Calculated properties

crystal, space group, system, experimental value, functional, remark, work function φ [eV]
monoclinic Zr6CN5 (100), C2/m, d_slab = 9.7 Å, -, LDA, -, 2.93
trigonal HfWN2 (hafnium tungsten nitride), P-3m1, "(10-10) slab, d_slab = 5.0 Å", -, PBEsol, -, 3.80
orthorhombic ordered WGe0.5Si1.5 (010), Amm2, d_slab = 6.9 Å, -, PBE, -, 4.34
aluminium, -, "(111)-oriented slab, approx. thickness 12 Å, Sb instead of the outermost Al", -, PBE, -, 4.09
orthorhombic RuFe2 intermetallic, Fmmm, "(001) slab, d_slab = 18.7 Å", -, PBE, -, 4.62
Ca2MgPdZn, Imm2, "(100) surface, 4.4 Å film", -, PBEsol, -, 2.91
hexagonal LiIr intermetallic, P-6m2, "(11-20) slab, d_slab = 5.3 Å", -, RPBE, -, 3.80
Mn2SbPSe6, R3, "sheet, 1 layer", -, r2SCAN, -, 5.38
chromium(IV) oxide, -, "(100)-oriented slab, thickness t ≈ 9 Å", -, PBE, -, 5.98
2H-TaS2, P63/mmc, "sheet, 1 layer", TaS2 (P63/mmc): work function = 5.6 eV, r2SCAN+D3(BJ), -, 6.07
CoCu, P-6m2, "(11-20) surface, 6.1 Å film", -, PBE, -, 3.92
ordered HfTe1.5S1.5, -, freestanding sheet, -, PBE, doubtful, 4.66